According to PBEsol, sphalerite-type CdTe (-2% biaxial strain in the (111) plane) has an E_strain of 6.653 meV/atom and a direction-averaged in-plane stress σip (positive for tension) of -1.506 GPa.
At the LDA level, Lu4O (Pm-3m, #221) (remark: doubtful) shows a density of electronic states g(E) within roughly 0.2 eV on either side of the Fermi level of 0.979 states/eV per atom.
According to PET-OMAD-S (machine-learned potential), Ta2Co (I4/mcm, #140) (-2% biaxial strain in the (110) plane) (remark: without LO-TO splitting) has a highest-frequency Γ mode without LO–TO splitting of 316 cm-1.
According to r2SCAN, Ge3Si6C (Cm, #8) (+3% uniaxial strain along [001], other dimensions held) has a calculated minimum vertical band gap of 0.592 eV.
According to PET-OMAD-S (machine-learned potential), PbS (P21/m, #11) (at 6 GPa) (remark: without LO-TO splitting) has a highest-frequency Γ mode without LO–TO splitting of 272 cm-1. As measured, PbS (Fm-3m) at ambient pressure has a highest zone-centre phonon of 65 cm⁻¹ (at 300 K).
At the LDA (VWN) level, ordered Cu5Sn0.5Ge0.5 (C2/m, #12) (at 3 GPa) shows a calculated VBM–CBM gap of 0.00 eV.
At the EV93 level, Ga7P4As3 (R3m) shows a me* of 0.18 mₑ.
According to rVV10, RhAg (Pm-3m, #221) has an average volume per atom of 16.5 Å3/atom.